First-principles data

| Crystal | Space group | System | Theory | Remark | Result | experiment |
|---|---|---|---|---|---|---|
| Ta4NbTi | F-43m | - | LDA | - | near-Fermi-level density of states (DOS, window half-width ≈ 0.2 eV) 1.484 states/eV per atom | - |
| NiSiP2 | C2 | - | MACE-MPA-0 (machine-learned potential) | - | mean atomic volume 16.9 Å3/atom | - |
| ordered Hf0.125Ti0.125Zr0.75 | Cmmm | - | PBEsol | - | near-Fermi-level density of states (DOS, window half-width ≈ 0.2 eV) 1.573 states/eV per atom | - |
| Au3KS2 | P-3m1 | - | PBEsol | - | static dielectric constant 13.1 | - |
| HfWSe2Te2 | P3m1 | - | LDA | doubtful: it includes the strain energy of another functional's geometry | E_form -0.56 eV atom⁻¹ | - |
| A15 CoV3 | - | - | r²SCAN | - | mean atomic volume 12.3 Å3/atom | - |
| GaIn2Ru6Hf3 | Immm | - | BEEF-vdW | - | E_form -0.47 eV atom⁻¹ | - |
| BiMgSbF12 | P1 | (001) in-plane biaxial strain of +3% | PET-OMat-S+D3(BJ) (machine-learned potential) | without LO-TO splitting | highest optical phonon frequency at Γ 668 cm⁻¹ | - |
| Pd2CuZn | P4mm | - | PET-MAD-S 1.6 (machine-learned potential) | doubtful: it relaxed to a cell whose proportions differ from the given one's by over 8% | lowest optical phonon frequency at Γ (imaginary shown as negative) 124.4 cm⁻¹ | - |
| HP1-SiS2 | P21/c | +2.4% uniaxial strain along [010] | r2SCAN+D3(BJ) | without LO-TO splitting | highest optical phonon frequency at Γ 604 cm⁻¹ | unstrained SiS2 (bulk chain structure of edge-sharing tetrahedra, Ibam): highest zone-centre phonon 630 cm⁻¹ (Raman) |
| B20 ruthenium monosilicide | - | +3% strain along [001], no Poisson relaxation | HSE06 | - | calculated minimum direct band gap 0.818 eV; energy difference ΔE with respect to the unstrained lattice 11.77 meV atom⁻¹; applied uniaxial stress (σ > 0 for tension) 9.358 GPa | unstrained RuSi (P213): band gap 0.26 eV (electrical transport) |
| ordered V2Ir3Al0.5In0.5 | I4/mmm | - | HISS | - | calculated E_gap 0.00 eV | - |
| PdPtAl2 | P4/mmm | - | LDA | - | near-Fermi-level density of states (DOS, window half-width ≈ 0.2 eV) 0.334 states/eV per atom; average Fermi velocity 9.290 10⁵ m/s | - |
| Hf3Fe2Ni | P4/mmm | +1% uniaxial strain along [100] | r²SCAN | - | c lattice constant 9.522 Å; ρ 12.62 g/cc; mean NN distance 2.715 Å; minimum first-shell distance around Fe 2.710 Å; distance from Fe to its farthest first-shell neighbor 2.713 Å; average transverse strain -0.265 % | - |
| AlBP2 | R3m | P = 8 GPa | r²SCAN | - | unit-cell edge length a 3.439 Å; c lattice constant 17.56 Å; ρ 2.762 g/cc; mean NN distance 2.045 Å; minimum first-shell distance around P 1.942 Å; distance from P to its farthest first-shell neighbor 2.316 Å | - |
| Ba2ZrS2Te2 | I4/mmm | - | r²SCAN | doubtful: the gap is so narrow that the bands may be inverted | me* 0.30 mₑ | - |
| Ga3AgAs2Se2 | P-4m2 | - | PET-MAD-S 1.6+D3(BJ) (machine-learned potential) | - | E_form -0.47 eV atom⁻¹ | - |
| cobalt monoboride | Cmcm | - | PBEsol | - | near-Fermi-level density of states (DOS, window half-width ≈ 0.2 eV) 0.350 states/eV per atom; average Fermi velocity 3.216 10⁵ m/s; unscreened plasma energy averaged over polarisation directions 3.681 eV; direction-averaged resistivity scaling figure of merit (ρ0λ) 12.98 10⁻¹⁶ Ω m² | - |
| rock-salt indium monotelluride | - | -3% strain along [111], no Poisson relaxation | r²SCAN | - | near-Fermi-level density of states (DOS, window half-width ≈ 0.2 eV) 0.458 states/eV per atom; average Fermi velocity 9.825 10⁵ m/s; energy difference ΔE with respect to the unstrained lattice 5.888 meV atom⁻¹; applied uniaxial stress (σ > 0 for tension) -2.106 GPa | - |
| Ni2PtTi | Cmcm | - | WC | - | near-Fermi-level density of states (DOS, window half-width ≈ 0.2 eV) 0.297 states/eV per atom | - |
| SnPbS2 | Amm2 | - | RPA@r2SCAN | - | E_form -0.63 eV atom⁻¹ | - |
| V3Te2 | I4/mmm | - | r2SCAN+D3(BJ) | - | lowest optical phonon frequency at Γ (imaginary shown as negative) 45.38 cm⁻¹ | - |
| Y2CaTe3 | P-3m1 | - | PBEsol | - | E_form -1.48 eV atom⁻¹ | - |
| CuCaSrBa2 | P4/mmm | - | r²SCAN | - | bulk resistivity at room temperature 48.4 μΩ-cm | - |